DFT (PBEsol) run on orthorhombic Al₄AsBi₃ [#25] finished: calculated band gap = 0.00 eV
GLLB-SC run on CaMg2Bi2 [P-3m1], at 2 GPa finished: calculated band gap = 1.58 eV
PBEsol+SOC run on cubic Ba₂AgAs [#225] (remark: doubtful: the gap is so narrow that the bands may be crossed or inverted) finished: calculated band gap = 0.13 eV
HSE06 hybrid DFT run on rhombohedral CsAuF₆ [#166], -0.5% equibiaxial strain in (0001) finished: calculated band gap = 4.75 eV
HSE06 hybrid DFT run on orthorhombic GaAsO₄ [#65], fixed AlAsO₄ cell finished: calculated band gap = 3.58 eV
HISS run on tetragonal Zr₄GeSi [#97], -4.5% biaxial strain in (100), no Poisson relaxation finished: calculated band gap = 0.00 eV
DD-r2SCANH run on CsK2Nb3O9 [P3m1] finished: calculated band gap = 4.57 eV
WC run on monoclinic ScVO₄ [#12] finished: calculated band gap = 2.38 eV [measured: ScVO4 (I41/amd): optical gap 3.49 eV (77 K, lowest band of the luminescence excitation spectrum)]
HSE06 hybrid DFT run on tetragonal AlB₄N₅ [#119], at 2.5 GPa finished: calculated band gap = 4.65 eV
r2SCAN+rVV10 run on tetragonal ScCoAl₅ [#123] finished: calculated band gap = 0.00 eV
r2SCAN+rVV10 run on tetragonal Ti₂VNi [#123] finished: calculated band gap = 0.00 eV
optB88-vdW run on tetragonal perovskite KNbO₃, uniaxial strain ε = -4.5% along [001] finished: calculated band gap = 1.41 eV